DFT results

formula, space group, case, measured, theory, computed band gap [eV]
thorium(110) surface, Fm-3m, thickness t = 8.8 Å, "bulk Th (Fm-3m): band gap 0 eV (a metal, no gap)", r2SCAN+SOC, 0.00
NaLiTaNbO6, R3, -, -, HSE06@PBE, 6.16